Calculated properties

Within r²SCAN, Hf3Ti2Si3 in P63/mcm, No. 193 is found to have a magnetic moment per atom of 0.00 μ_B/atom.
Within r²SCAN+U, Mg4VO5 in I4/m, No. 87 is found to have a magnetic moment per atom of 0.00 μ_B/atom.
NaLi5O3 in Amm2, No. 38 was studied in HSE06, where its calculated VBM–CBM gap equals 5.56 eV.
Within r²SCANh, Na4LiAu3O4 in Pmn21, No. 31 is found to have a ΔE_f of -1.11 eV/atom.
Within r²SCAN, LiRuO3 in R3c, No. 161 is found to have a magnetic moment per atom of 0.00 μ_B/atom.
Li7Pr2C in P2/m, No. 10 was studied in PBEsol, where its ΔE(f → empty bands) in the Hubbard-I limit equals 3.1 eV.
Within r²SCAN, Fe2RhPd in P4/mmm, No. 123 is found to have a volume of 13.6 Å³/atom.
Within r²SCAN, NpON in P4/nmm, No. 129 is found to have a ΔE_f of -2.38 eV/atom.
Within DD-r²SCANH, orthorhombic CaTiO3 in Pnma, No. 62 is found to have a calculated VBM–CBM gap of 4.32 eV. In experiments on it, the band gap is 3.5 eV (perovskite, approximate).
Within r²SCAN+U+rVV10, Na2CuV2F14 in P21/c is found to have a calculated minimum vertical gap between the valence and conduction bands of 0.84 eV.
Hf6NiSb2 in P-62m, No. 189 was studied in r²SCAN, where its calculated density equals 12.37 g/cm3, its cohesion energy equals 5.87 eV/atom and its total DOS at the Fermi energy equals 0.55 per eV per atom.
full-Heusler Co2MnGa was studied in PBE, where its magnetic moment per atom equals 1.03 μ_B/atom. In experiments on it, the saturation moment per atom is 1.02 μB.
ThOsBr in P63/mmc, No. 194 was studied in r²SCAN+rVV10, where its volume equals 28.4 Å³/atom.
Within r²SCAN, In3GaS4 in Cm, No. 8 is found to have a calculated minimum vertical gap between the valence and conduction bands of 1.50 eV.
Within r²SCAN, LaBiO3 in Pnma is found to have a calculated density of 8.21 g/cm3 and a cohesion energy of 5.36 eV/atom.
Mn2O3 in Cc, No. 9 (transition: Curie) was studied in r²SCAN+U fit to orders, where its θ_CW (fit to energies of magnetic configurations) equals 240 K, its magnon bandwidth from energy mapping equals 66 meV and its spin stiffness D (fit to magnetic orderings) equals 55 meV Å². When Mn2O3 (phase not stated) is measured, the Curie-Weiss temperature is -188 K.
Within PBE, RbNbF6 in R3m is found to have a volume of 33.2 Å³/atom.
Na2SrHgP2 in Pmc21, No. 26 was studied in HSE06, where its calculated minimum vertical gap between the valence and conduction bands equals 0.64 eV.
Within r²SCAN+U, Ba2YFe3O8 in P4/mmm, No. 123 is found to have a volume of 13.0 Å³/atom.
Li2BeTiS4 in I-4 was studied in r²SCAN, where its volume equals 19.2 Å³/atom.
Within r²SCAN, Fe11Co3Pt2 in Pm-3m, No. 221 is found to have a magnetic moment per atom of 2.41 μ_B/atom.
BiIrSe in Pmn21, No. 31 was studied in r²SCAN, where its magnetic moment per atom equals 0.00 μ_B/atom.
LiMn2Zn2P3 in P3m1, No. 156 was studied in r²SCAN+rVV10, where its calculated minimum vertical gap between the valence and conduction bands equals 0.54 eV.
Within r²SCAN+rVV10, Cs4SnCl6 in P4/nmm is found to have a calculated minimum vertical gap between the valence and conduction bands of 2.15 eV.
Within r²SCAN+rVV10, SbAsTeS in P21/m, No. 11 is found to have a magnetic moment per atom of 0.00 μ_B/atom.
cubic elpasolite Cs2NaLaBr6 in Fm-3m was studied in r²SCAN, where its magnetic moment per atom equals 0.00 μ_B/atom.
orthorhombic SiP2 in Pnma was studied in r²SCAN+rVV10, where its compression modulus equals 32 GPa. Measurements on SiP2 (phase not stated) find a bulk modulus of 128.4 GPa (298 K).
Within r²SCAN, Lu2Pt2Al in Immm is found to have a magnetic moment per atom of 0.00 μ_B/atom.
Within r²SCAN+rVV10, BaO2 in Cmcm, No. 63 is found to have a volume of 16.5 Å³/atom. As measured, BaO2 (I4/mmm) has a volume of 16.52 Å³/atom (diffraction).
ZrWCo4Ga2 in R-3m, No. 166 was studied in r²SCAN, where its magnetic moment per atom equals 0.50 μ_B/atom.
Ta2TeSe3 in P3m1 was studied in rev-vdW-DF2, where its ΔE_f equals -0.67 eV/atom.
Within r²SCAN, CaIr4Ga4 in I4/mmm is found to have a modulus of elasticity in shear of 73.3 GPa and an E of 190 GPa.